Q: What does DFT (PBEsol) give for a ScTaB2(100) slab (space group Pmn2_1) (film 7.8 angstroms in thickness)?
A: The work function is 3.7 eV.

Task: estimate the PBE+D3 result for nitrogen at the oxygen position in stishovite (SiO2) (1 of 16 replaced) (remark: doubtful: it includes the strain energy of another functional's geometry).
Answer: substitution energy 4.4 eV

Task: estimate the PET-OMAD-S (machine-learned potential) result for an ordered Hf0.5Ti0.5Si(010) slab (space group P2_1/m) (film 7.4 angstroms in thickness).
Answer: surface energy 2.1 J/m²

Q: What does DFT (PBEsol) give for a SrLa(11-20) slab (space group P-6m2) (film 5.8 angstroms in thickness)?
A: The surface energy is 0.6 J/m².

Task: estimate the DFT (PBEsol) result for indium at the zinc position in Cd2ZnTe3 (space group Cm) (1 of 5 replaced).
Answer: substitution energy 1.0 eV

Task: estimate the DFT (PBEsol) result for a Ta2Nb2C3(11-20) slab (space group R3m) (film 4.7 angstroms in thickness).
Answer: surface energy 3.5 J/m²

Task: estimate the B3LYP result for a neutral vacant phosphorus site in Al3PAs2 (space group I-4m2) (cell size N_atoms = 30).
Answer: computed widest gap near the Fermi level 1.572 eV and computed gap between filled and empty levels 0.000 eV

Q: What does HSEsol give for an ordered HgSe0.5Te0.5(11-20) slab (space group R3m) (film 11.2 angstroms in thickness)?
A: The ionization energy is 5.5 eV.

When PbTe (Fm-3m) is measured, the volume is 33.60 Å³/atom (diffraction).
Q: What does r2SCAN meta-GGA give for rock-salt PbTe (space group Fm-3m)?
A: The volume is 35 Å³ per atom.

Task: estimate the DFT (PBEsol) result for CaPbF4 (space group P21/m).
Answer: formation energy -3.2 eV per atom

Q: What does DFT (PBEsol) give for a Co2AlSi2(0001) slab (space group P-3m1) (film 4.6 angstroms in thickness) (remark: doubtful: it includes the strain energy of another functional's geometry)?
A: The surface energy is 1.8 J/m².

As measured, SnSSe (alloy, P-3m1) has a band gap of 1.59 eV (nanostructure, diffuse reflectance).
Task: estimate the r2SCAN meta-GGA result for Cl substituting for Se in SnSSe (space group P3m1) (under -1.2% of biaxial strain in the (0001) plane, 1 in 9).
Answer: computed widest gap near the Fermi level 1.036 eV and computed gap between filled and empty levels 0.000 eV

Task: estimate the DFT-LDA result for the (10-10) surface of wurtzite InN (space group P63mc) (6.1 Å film).
Answer: mean distance to the nearest neighbour 2.044 Å, distance between the film's outermost nuclei 4.038 Å and shortest distance between two atoms 2.021 Å

Q: What does r2SCAN meta-GGA give for ordered Sc2.5In0.5YN4 (space group Pm)?
A: The electron effective mass is 0.30 electron masses.

Task: estimate the HSE06 hybrid DFT result for an ordered In0.8Al0.2P0.6As0.4(11-20) slab (space group R3m) (film 8.4 angstroms in thickness).
Answer: ionization energy 5.6 eV

Task: estimate the MACE-MPA-0 (machine-learned potential) result for a neutral vacant nitrogen site (next to 1 Si) in Zr3Si3N8 (space group R3) (28-atom cell, chemical potentials of the pure elements).
Answer: formation energy 2.1 eV

Q: What does DFT (PBEsol) give for a neutral vacant chlorine site (next to 4 Li and 2 Na) in ordered Na0.5Li0.5Cl (space group P4/mmm) (cell size N_atoms = 32)?
A: The mean outward shift of the defect site's first shell of neighbours is 0.010 Å and the largest shift of a host atom is 0.332 Å.

Task: estimate the RPBE result for ordered Sn0.5Si0.5Ge2N4 (space group Pm).
Answer: mean electronic relative permittivity 5.158 and long-wavelength refractive index (mean over directions) 2.271

Task: estimate the DFT (PBE) result for a neutral vacant iron site in FeCoSi4 (space group R-3m) (cell size N_atoms = 24).
Answer: mean outward shift of the defect site's first shell of neighbours 0.017 Å and largest shift of a host atom 0.033 Å

Task: estimate the DFT (PBE) result for carbon at the nitrogen position (site 5 of 8) in ordered Si2.5Ge0.5N4 (space group Cc) (1 of 16 replaced).
Answer: lattice constant a 7.861 Å, lattice constant b 13.76 Å, lattice constant c 5.754 Å, mean distance from the doped site to its 3 nearest neighbours 1.839 Å and change in volume per atom 1.210 %

Task: estimate the DFT-LDA result for an In2AlAs2Sb(100) slab (space group Imm2) (film 6.4 angstroms in thickness).
Answer: electron affinity 4.9 eV

Q: What does PET-OMat-S (machine-learned potential) give for Y3TlZnAs2P2 (space group Cmm2)?
A: The shear modulus (Hill average) is 6.79 GPa, the Young's modulus (Hill average) is 19.21 GPa, the highest zone-centre vibration of the computed cell is 290.6 cm⁻¹ and the energy of mixing from Y3TlZnP4 and Y3TlZnAs4 in the P-43m structure is -1.341 meV/atom.

Q: What does PBE+D3(BJ) give for Ba2CuO3 (space group Immm) (remark: doubtful: it includes the strain energy of another functional's geometry)?
A: The formation energy is -2.0 eV per atom.

Q: What does PET-MAD-S 1.6 (machine-learned potential) give for the (100) surface of W2MoSi6 (space group C2/m) (5.9 Å film)?
A: The surface energy is 2.6 J/m².

Q: What does DFT (PBE) give for an α-Bi2Pd(001) slab (space group C2/m) (film 11.2 angstroms in thickness)?
A: The work function is 4.1 eV.

Q: What does DFT (PBEsol) give for a neutral Fe vacancy in FeMn (space group Pm-3m) (32-atom cell)?
A: The mean outward shift of the defect site's first shell of neighbours is -0.075 Å and the largest shift of a host atom is 0.075 Å.

Q: What does r2SCAN meta-GGA give for Cs6OBr3Cl (space group R-3c)?
A: The electron effective mass is 0.40 electron masses.

Q: What does WC give for a neutral interstitial lithium atom in diamond cubic Si (32-atom cell, chemical potentials of the pure elements) (remark: doubtful: it includes the strain energy of another functional's geometry)?
A: The formation energy is 0.1 eV.

Q: What does SevenNet-l3i5 (machine-learned potential) give for WMoO6 (space group P4mm)?
A: The volume is 15 Å³ per atom.

Experiment gives the (111) surface of Fe (Im-3m) a work function of 4.81 eV (bcc, single crystal, (111) face, photoemission).
Task: estimate the optB88-vdW result for an alpha-Fe(111) slab (film 4.8 angstroms in thickness).
Answer: work function 3.8 eV

Q: What does DFT-LDA give for a HgSiN2(11-20) slab (space group P3m1) (film 4.7 angstroms in thickness) (remark: doubtful: the cells may differ in a second way, such as a distortion that only some of them made, so their differences needn't come from the stated change)?
A: The ionization energy is 5.8 eV.

Task: estimate the DFT (PBE) result for a two-dimensional structure of MoS2.
Answer: lattice constant a 3.183 Å, mean distance to the nearest neighbour 2.413 Å, height between the outermost atoms 3.127 Å and mean distance from Mo to its 6 nearest neighbours 2.413 Å